How well do first-principles methods describe C11H6ClO3P (P-1)?

### Volume
| source | value | notes |
|---|---|---|
| r²SCAN+D3(BJ) | 11.11 Å³/atom | calculated |
| PET-MAD-S 1.6+D3(BJ) (machine-learned potential) | 11.2 Å³/atom | calculated |
| LDA | 10.25 Å³/atom | calculated |
| r²SCAN+rVV10 | 10.97 Å³/atom | calculated |
| rVV10 | 11.09 Å³/atom | calculated |
| experiment | 11.48 Å³/atom | 143 K, diffraction |